DFT results

* Nd2Ni2In (space group P4/mbm, No. 127): DFT-PBE lattice constant a 7.541 Å, lattice constant c 3.819 Å
* GdCo4B4 (space group P42/nmc), +2.4% uniaxial strain along [110]: DFT-PBE lattice constant a 5.060 Å, lattice constant c 6.975 Å, density 8.117 g/cm³, mean distance to the nearest neighbour 2.009 Å, shortest distance from Co to its first shell of neighbours 2.049 Å, longest distance from Co to its first shell of neighbours 2.133 Å [measured: unstrained GdCo4B4 (P42/nmc): a = 5.043, c = 7.049 Å (298 K)]
* Lu2MnGa8 (space group P4/mmm, No. 123): DFT-PBE lattice constant a 4.242 Å, lattice constant c 11.08 Å
* Ni3ISn2N (space group R3m): DFT-PBEsol lattice constant a 5.783 Å, lattice constant c 12.35 Å, density 7.723 g/cm³, mean distance to the nearest neighbour 2.097 Å, shortest distance from Sn to its first shell of neighbours 2.257 Å, longest distance from Sn to its first shell of neighbours 2.717 Å
* Si2CN4 (space group Aea2, No. 41), (001)-plane biaxial strain: +1.2%: DFT-PBEsol lattice constant a 5.569 Å, lattice constant b 14.15 Å, lattice constant c 4.834 Å, density 2.166 g/cm³, mean distance to the nearest neighbour 1.504 Å, shortest distance from Si to its first shell of neighbours 1.708 Å [measured: Si2CN4 (Aea2): a = 5.44, b = 13.58, c = 4.81 Å (powder, diffraction, on the paper's own axes)]
* Pt2NiCu3 (space group P-3m1, No. 164), (0001)-plane biaxial strain: -1%: DFT-PBE lattice constant a 2.664 Å, lattice constant c 12.84 Å, density 13.46 g/cm³, mean distance to the nearest neighbour 2.602 Å, shortest distance from Ni to its first shell of neighbours 2.657 Å, longest distance from Ni to its first shell of neighbours 2.664 Å
* TaCuAl (space group Amm2, No. 38), at 2 GPa: DFT-r2SCAN lattice constant a 8.001 Å, lattice constant b 5.014 Å, lattice constant c 8.494 Å, density 10.58 g/cm³, mean distance to the nearest neighbour 2.545 Å, shortest distance from Ta to its first shell of neighbours 2.837 Å
* Ba2MnCrO6 (space group P4/mmm, No. 123): DFT-PBEsol (remark: not the ground state) lattice constant a 3.895 Å, lattice constant c 7.834 Å, density 6.673 g/cm³, mean distance to the nearest neighbour 2.104 Å